Ti$_4$IrNi$_3$ (space group P4/mmm) was studied in DFT-PBE, where its DOS within ~0.2 eV of E$_F$ equals 1.264 states/eV per atom.
InAuO (space group Cmme) was studied in DFT-PBE, where its DOS within ~0.2 eV of E$_F$ equals 0.068 states/eV per atom.
Within DFT-PBEsol, α-Cr (remark: doubtful) is found to have a DOS within ~0.2 eV of E$_F$ of 0.688 states/eV per atom, an average Fermi velocity of 5.322 10⁵ m/s, a Voigt–Reuss–Hill shear modulus of 133.1 GPa, a Young's modulus (Voigt–Reuss–Hill average) of 345.0 GPa, a c$_{11}$ of 528.8 GPa and a c$_{12}$ of 157.7 GPa. In experiments on it, the shear modulus is 115 GPa (handbook value), the Young's modulus is 279 GPa (300 K, bulk), the C11 is 339.8 GPa (bcc, 298 K) and the C12 is 67.8 GPa (bcc, single crystal, 298 K, adiabatic).
BiFeO3 (space group R3c) was studied in WC (remark: not the ground state), where its DOS within ~0.2 eV of E$_F$ equals 0.579 states/eV per atom, its electron spin polarization in an energy window around E$_F$ equals -57.94 % and its largest local spin magnetic moment μ$_{spin}$ equals 2.708 μ_B. In experiments on it, the ordered moment is 3.8 μB (for Fe, approximate).
B$_2$NAs (space group R3m) was studied in TPSS, where its DOS within ~0.2 eV of E$_F$ equals 0.052 states/eV per atom.
Within SCAN, HfWC$_2$ (space group R$\bar{3}$m) (+2.4% biaxial strain in the (11-20) plane) is found to have a DOS within ~0.2 eV of E$_F$ of 0.268 states/eV per atom and an average Fermi velocity of 6.245 10⁵ m/s.
Within DFT-PBEsol, BaSrCd4Sb4 (space group P2/m) (on the lattice of BaCaCd4Sb4) is found to have a DOS within ~0.2 eV of E$_F$ of 0.033 states/eV per atom.
kesterite-type Cu$_2$NiSnS$_4$ was studied in DFT-PBEsol, where its DOS within ~0.2 eV of E$_F$ equals 0.707 states/eV per atom, its electron spin polarization in an energy window around E$_F$ equals -13.20 % and its largest local spin magnetic moment μ$_{spin}$ equals 0.322 μ_B.
Within revPBE, fcc Cu is found to have a DOS within ~0.2 eV of E$_F$ of 0.311 states/eV per atom and an average Fermi velocity of 10.80 10⁵ m/s.
Within PBE+D3(BJ), AlVTe$_4$ (space group P$\bar{6}$m2) is found to have a DOS within ~0.2 eV of E$_F$ of 0.543 states/eV per atom, an electron spin polarization in an energy window around E$_F$ of -29.15 % and a largest local spin magnetic moment μ$_{spin}$ of 0.890 μ_B.
TiNbRu$_2$ (space group P4/mmm) was studied in DFT-PBE, where its DOS within ~0.2 eV of E$_F$ equals 0.803 states/eV per atom, its average Fermi velocity equals 3.369 10⁵ m/s, its Voigt–Reuss–Hill shear modulus equals 83.31 GPa, its Young's modulus (Voigt–Reuss–Hill average) equals 222.5 GPa, its c$_{11}$ equals 351.3 GPa and its c$_{12}$ equals 143.7 GPa.
IrSn2 (space group Fm-3m) (at 1 GPa) was studied in PW91, where its DOS within ~0.2 eV of E$_F$ equals 0.460 states/eV per atom and its average Fermi velocity equals 7.270 10⁵ m/s.
GaNbCGe (space group R3m) was studied in DFT (LDA), where its DOS within ~0.2 eV of E$_F$ equals 0.433 states/eV per atom and its average Fermi velocity equals 6.025 10⁵ m/s.
Sc3V3Tl2C2 (space group P-4m2) was studied in DFT (r2SCAN), where its DOS within ~0.2 eV of E$_F$ equals 0.401 states/eV per atom, its electron spin polarization in an energy window around E$_F$ equals 33.79 % and its largest local spin magnetic moment μ$_{spin}$ equals 1.922 μ_B.
Within DFT (r2SCAN), LaInN$_2$ (space group P4/mmm) is found to have a DOS within ~0.2 eV of E$_F$ of 0.273 states/eV per atom and an average Fermi velocity of 2.778 10⁵ m/s.
PbSi3C2Ge2 (space group P3m1) was studied in GFN1-xTB (tight binding), where its DOS within ~0.2 eV of E$_F$ equals 0.211 states/eV per atom.